Crystal & Space group & Case & lab value & Functional & Mean atomic volume [Å³ per atom] \\
\hline
SrLa2Hg3 & P4/mmm & - & - & vdW-DF2 & 31.3 \\
MgZn5S3Se3 & P3m1 & - & - & LDA & 20.9 \\
LaYMn2Co2P4 & C222 & - & - & MACE-MPA-0 (machine-learned potential) & 14.8 \\
Hf2ZrTiO8 & Cmm2 & - & - & r2SCAN+rVV10 & 12.0 \\
Cu2CdGeSe3Te & Cm & - & - & MACE-MPA-0 (machine-learned potential) & 25.4 \\
BeCu2GeSe4 & I-42m & - & - & r2SCAN & 20.3 \\
RaAlO6I & P312 & - & - & LDA & 14.5 \\
Hg3Te2Cl2 & I2_13 & - & volume 29.01 Å³/atom (diffraction) & r2SCAN & 30.2 \\
YLuCo2 & Pm & - & - & PBEsol & 18.5 \\
BaCu2Ni & R3m & - & - & r2SCAN & 20.5 \\
Ba2ZrTiSe6 & Fm-3m & - & - & LDA & 25.7 \\
Sr9P5N & Cm & - & - & PBE0 & 30.6 \\
YTeI & Pmmn & - & - & r2SCAN+rVV10 & 38.1 \\
Mg2HgZn2O5 & R3m & at 6 GPa & - & optPBE-vdW & 12.7 \\
TaNbAsBi & Pc & - & - & HISS & 19.7 \\
HgAl4Sb4S & R3m & - & - & HSE06 & 28.7 \\